Computed values

Compound, Symmetry, System, observed, Method, Remark, Result
YPtBi, F-43m, -, -, DFT-r2SCAN, -, formation energy from the elements -1.17 eV per atom
BaCaZr8(PO4)12, P-1, -, -, r2SCAN+rVV10, -, formation energy from the elements -3.05 eV per atom
MoSi2-type OsAl2, -, -, -, HSEsol, -, formation energy from the elements -0.72 eV per atom
calcium gold silicide (Ca2AuSi2), C2/m, -, -, DFT-r2SCAN, -, net magnetic moment μ 0.00 μ_B/atom
intermetallic NbRhSn, F-43m, -, -, DFT-r2SCAN, -, formation energy from the elements -0.58 eV per atom
SrMn4O8, P21/c, -, -, DFT-HSE06, -, computed lowest direct bandgap 2.66 eV
calcium molybdenum oxide (Ca2MoO4), Pbca, -, -, DFT-HSE06, -, computed lowest direct bandgap 1.75 eV
Cs2B6H6, Fm-3m, -, -, DFT-r2SCAN, -, formation energy from the elements -0.37 eV per atom
cesium indium iodide (Cs4InI5), I4, -, -, r2SCAN+rVV10, -, bulk modulus B_0 11 GPa
intermetallic OsGa2, Fddd, (001) face, -, DFT-r2SCAN, -, surface energy γ 1.97 J/m²
TaBeGa, P63/mmc, -, -, DFT-r2SCAN, -, formation energy from the elements -0.20 eV per atom
Rb2S (rubidium sulphide), Pnma, (011) face, -, DFT-r2SCAN, -, IP 2.71 eV
intermetallic YNi5, P6/mmm, (10-11) face, -, DFT-r2SCAN, -, surface energy γ 2.18 J/m²
scrutinyite (lead(IV) oxide), -, non-spin-polarized, "PbO2 (rutile, P42/mnm): cohesive energy = 232.3 kcal/mol; PbO2 (α (columbite), Pbcn): density = 9.8 g/cm³ (X-ray)", DFT-r2SCAN, -, crystallographic density D_x 9.63 g cm⁻³; cohesive energy per atom 3.76 eV per atom; total density of states (TDOS) at E_F 0.025 per eV per atom
Mn2FeSbO6, Pc, -, "Mn2FeSbO6 (ilmenite-type, Fe/Sb disordered, R-3): saturation moment per atom = 0.435 μB (ceramic, 10 K, SQUID magnetometry)", DFT-r2SCAN, the magnetic order is undecided, largest local moment 4.12 μB; saturation magnetisation μ_0M_s 0.00 T; ferromagnetic stabilization energy relative to the lowest competing magnetic order -80 meV per magnetic atom
K3NaRu2O8, P-3m1, -, -, DFT-r2SCAN, -, formation energy from the elements -1.48 eV per atom